First-principles data

Measurements on CaMoO4 (I41/a) find a band gap of 4.76 eV (single crystal, optical absorption edge). With DD-r2SCANH, we obtain for CaMoO4 [P4/nbm] a calculated minimum vertical band gap of 5.475 eV.
Calculations on CaCd3 [Pm-3m] with mTASK yield a density of states within about 0.2 eV of the Fermi energy of 0.453 states/eV per atom and an average electron speed at the Fermi level of 9.813 10⁵ m/s.